Simulation summary

Compound; Symmetry; Case; Method; ΔE_f [eV atom⁻¹]; expt.
tetragonal YMo2N5; P4/mmm; -; r2SCAN; -0.6; -
PdSe2O7; I4/m; -; vdW-DF-cx; -0.4; -
tetragonal Pd2SeS; P42/mcm; -; r²SCAN+rVV10; -0.4; -
orthorhombic Li2Fe2Ru2O9; Pbcn; -; r2SCAN; -1.5; -
Sr3YScAs4; Pnma; -; r2SCAN; -1.5; -
RuSiO4; I41md; -; r2SCAN; -2.0; -
cubic Cs4SiTe4; P-43m; -; r²SCAN+rVV10; -1.0; -
Sc2GaTiO5; P63/mmc; -; r²SCAN+U; -2.9; -
LiMnSBr; Pmn21; -; r²SCAN+U+rVV10; -1.4; -
rhombohedral Mn6Fe; R-3; -; r2SCAN; 0.1; -
tetragonal V2Si; I4/mcm; -; r2SCAN; -0.5; -
triclinic BiOS; P1; -; r²SCAN+rVV10; -1.0; -
monoclinic aluminum selenide (Al2Se3); Cc; no spin; r²SCAN+rVV10; -1.0; Al2Se3 (Cc): formation enthalpy -569 kJ/mol (298 K, thermochemical tables)
orthorhombic TaOs8C; Cmcm; -; r2SCAN; 0.0; -
BiAs; Pnma; no spin; r²SCAN+rVV10; 0.0; -
trigonal Na26Al2P6Te7; P-3; -; SCAN; -0.8; -